When La2CdO4 [Fd-3m, No. 227] is calculated with strained cells' levels (r²SCAN, without spin-orbit coupling), the CBM deformation potential E_def is 2.4 eV.
We ran r²SCAN on A15 V3Au [Pm-3n, No. 223] and found that its average volume per atom is 14.6 Å^3/atom. In experiments on V3Au (Pm-3m), the volume is 15.57 Å³/atom (diffraction).
When Ce2FeO5 [Pnma] is calculated with HSE06, the computed direct gap Eg^dir is 0.34 eV.
When In5As3Se3 [Pmm2] is calculated with DD-r²SCANH with spin-orbit coupling, the DD-r2SCANH minimum direct gap minus fundamental gap is 0.00 eV.
When BaCdGa4O8 [Imm2] is calculated with r²SCANh (remark: without LO-TO splitting), the highest phonon wavenumber at q = 0 (without LO–TO splitting) is 786 cm-1.
When Zr5Al3 [I4/mcm, No. 140] is calculated with r²SCAN, the crystallographic density Dx is 5.38 g/cm^3, the ΔE vs. competing phases is 23 meV/atom, the cohesion energy is 5.33 eV atom⁻¹ and the density of states at the Fermi level is 0.64 per eV per atom. Measurements on Zr5Al3 (phase not stated) find a density of 5.392 g/cm³ (X-ray density).
We ran r²SCAN on LiInW2O8 (lithium indium tungstate) [C2/c, No. 15] and found that its lattice thermal conductivity along the a axis at 300 K from the Boltzmann transport equation with r2SCAN is 3.34 W/mK, its b-axis lattice thermal conductivity at 300 K from the Boltzmann transport equation with r2SCAN is 2.57 W/mK, its κL along c at 300 K (r2SCAN-BTE) is 5.39 W/mK, its phonon mean free path at 50% cumulative lattice thermal conductivity at 300 K (BTE, r2SCAN) is 23.8 nm, its Tr(κL)/3 of the isotopically pure material at 300 K (BTE, r2SCAN functional) is 3.78 W/mK and its 4-phonon to total scattering rate ratio for heat-carrying modes (phonon BTE, r2SCAN, 300 K) is 7.5 %.
When CsW2O6 [Fd-3m] (double counting: following, bands: r2scan, kelvin: 600) is calculated with r²SCAN+DMFT at 600 K with no U on the anions, the relative change in resistivity for a tenfold reduction in the assumed scattering rate is 39 % and the κel (DMFT, PM phase, T = 600 K) is 2.8 W/mK.
When W2TeS3(0001) [P3m1, No. 156] is calculated with r²SCAN+rVV10, the surface formation energy is 0.21 J m⁻².
When SrAu2O4 [I41/a] is calculated with r²SCAN0, the computed direct gap Eg^dir is 4.39 eV, the crystallographic density Dx is 9.39 g/cm^3 and the ΔE vs. competing phases is -203 meV/atom.
When Pd4Au3 [Immm, No. 71] is calculated with PBEsol, the crystallographic density Dx is 15.50 g/cm^3, the ΔE vs. competing phases is 9 meV/atom and the density of states at the Fermi level is 1.04 per eV per atom.
We ran r²SCAN on Zr3BN [Cmcm, No. 63] and found that its electrical resistivity of a square nanowire 8 nm wide at 300 K (r2SCAN, with any SOC correction) is 67.1 uOhm cm, its electron transport relaxation time τtr at 300 K (Drude model, r2SCAN, incl. any SOC correction) is 8.4 fs, its r2SCAN Ziman electron-phonon resistivity at 77 K, SOC-corrected where applicable is 6.72 uOhm cm, its Drude plasma energy at the r2SCAN level, with any correction for the spin-orbit interaction is 3.12 eV, its (1/ρ)(dρ/dT) of the phonon-limited resistivity at 300 K in r2SCAN with any SOC correction is 0.401 % per K and its r2SCAN electrical resistivity anisotropy ratio (max/min, including any SOC correction) is 1.59.